GFN1-xTB (tight binding) run on GeSi3C6 in Cm (remark: doubtful: it relaxed to a cell whose proportions differ from the given one's by over 8%) finished: volume = 10.5 Å³/atom
r2SCAN50 run on hexagonal perovskite Ba5Ta4O15 finished: volume = 14.0 Å³/atom; vs expt.: volume 14.29 Å³/atom (298 K, diffraction)
DFT (LDA) run on CdS in R3m, +0.75% (0001) biaxial strain finished: volume = 24.2 Å³/atom; vs expt.: unstrained CdS (F-43m): volume 24.81 Å³/atom (diffraction)
DFT-PBEsol run on CuBS2 in I-42d finished: volume = 13.8 Å³/atom
optB88-vdW run on SrZrF6 in Fm-3m finished: volume = 22.2 Å³/atom
DFT-r2SCAN run on Y4Al2O in I4/mmm finished: volume = 24.1 Å³/atom
PET-OMat-S (machine-learned potential) run on Rb2HgGeSe4 in I-42m, -0.5% (100) biaxial strain finished: volume = 31.5 Å³/atom
DFT-PBEsol run on PbZn3Se2Te2 in R3m finished: volume = 28.1 Å³/atom